CoCrP2 (P21/m, No. 11), (010) surface, 7.7 Å thick film by r²SCAN (remark: doubtful: it includes the strain energy of another functional's geometry) => γ_surf 1.8 J/m2
MnBi2S4 (I41/amd, No. 141) by PBEsol+DMFT => maximum PM-phase persistent d-shell moment 4.683 Bohr magnetons, maximum equal-time d-shell moment 4.718 Bohr magnetons
Ca4AuAg2 (R-3m), neutral Ag vacancy, 28-atom cell by PBEsol => electronic density of states near the Fermi level (within about 0.4 eV) 0.691 states/eV per atom
rhombohedral lanthanum aluminate, aluminum-site gallium, 1-in-8 replacement by LDA (remark: doubtful: it includes the strain energy of another functional's geometry) => substitutional energy 3.5 eV
Y2Pd6B (P4/mmm, No. 123), neutral palladium-site vacancy (14-fold site), 36-atom supercell, referenced to the pure elements by r²SCAN+SOC (remark: doubtful: it includes the strain energy of another functional's geometry) => formation energy E_f 0.9 eV
PtPd2Al (Fmmm, No. 69), neutral platinum-on-aluminum antisite defect, supercell size: 32 atoms by r²SCAN+rVV10 => electronic density of states near the Fermi level (within about 0.4 eV) 0.693 states/eV per atom
NiZnAs (F-43m, No. 216), neutral nickel-on-arsenic antisite defect, supercell size: 24 atoms by WC => electronic density of states near the Fermi level (within about 0.4 eV) 0.534 states/eV per atom
Cu2ZnGeTe4 (I-42m, No. 121), zinc-site tantalum, 1-in-4 replacement by SCAN+rVV10 (remark: doubtful: it includes the strain energy of another functional's geometry) => substitutional energy 2.1 eV
Sc5PtPd2 (Fmmm, No. 69), neutral scandium-on-platinum antisite defect, supercell size: 32 atoms by r²SCAN => electronic density of states near the Fermi level (within about 0.4 eV) 1.036 states/eV per atom
diamond cubic Si (Fd-3m), Fe substituting for Si, 1 in 32 by r²SCAN => unit-cell edge length a 5.423 Å, ⟨d⟩ from the doped site to its 4 NNs 2.256 Å, change in cell volume per atom -0.949 %
NbMo4Cr (P4/mmm), (110) surface, 8.8 Å film by r²SCAN => γ_surf 2.8 J/m2
TaOI2 (C2/m, No. 12), isolated sheet, thickness of 2 layers by r²SCAN+rVV10 => electron affinity (EA) 4.0 eV
Y6CSe3S2 (C2/m), (010) surface, 17.4 Å film by LDA => work function 3.2 eV
potassium manganese chloride (P21/m, No. 11), neutral potassium-site vacancy, 30-atom supercell, referenced to the pure elements by r²SCAN (remark: not the ground state) => formation energy E_f 4.6 eV
PdAgO3 (Cmmm, No. 65) by MGGAC (remark: doubtful: the average over energy may be far from the value at the Fermi level itself, and can even change the other way) => electronic density of states near the Fermi level (within about 0.4 eV) 0.383 states/eV per atom
InGa4P4Sb (Imm2, No. 44), (100) surface, 7.9 Å thick film by HISS => calculated E_gap 2.0 eV
InAuZrTe3 (Cmcm) by r²SCAN => enthalpy of formation -0.6 eV per atom
hexagonal magnesium diboride, (10-11) surface, 8.5 Å thick film by HSE06 => work function 3.4 eV
scheelite-type RbO4I by PBEsol => V/N 19 Å³/atom [expt.: volume 19.04 Å³/atom (diffraction)]
MnSnSb2O8 (Cmmm, No. 65), neutral manganese-on-antimony antisite defect, supercell size: 24 atoms by r²SCAN+rVV10 (remark: not the ground state) => electronic density of states near the Fermi level (within about 0.4 eV) 0.145 states/eV per atom, spin polarization around the Fermi energy 99.24 %, net magnetic moment of the simulation cell (spin only) 12 Bohr magnetons, maximum spin magnetic moment on a single atom 3.948 Bohr magnetons
calcium pyroniobate (Fd-3m, No. 227) by LDA => calculated largest gap near EF 1.570 eV, calculated electronic gap between occupied and empty levels 1.570 eV [expt.: Ca2Nb2O7 (phase not stated): band gap 4.3 eV (powder)]
Pd2Au5Ag (Pbam, No. 55), silver-site cadmium, 1-in-4 replacement by LDA (remark: doubtful: it includes the strain energy of another functional's geometry) => substitutional energy -0.8 eV
TiCu3S4 (P-43m), Cl substituting for S, 1 in 16 by r²SCAN => electronic density of states near the Fermi level (within about 0.4 eV) 0.626 states/eV per atom
CaSc4Ni5 (P4/mmm, No. 123) by r²SCAN => unit-cell edge length a 3.196 Å, unit-cell edge length c 16.01 Å, crystallographic density Dx 5.214 g/cc, ⟨dNN⟩ 2.709 Å, smallest interatomic separation 2.620 Å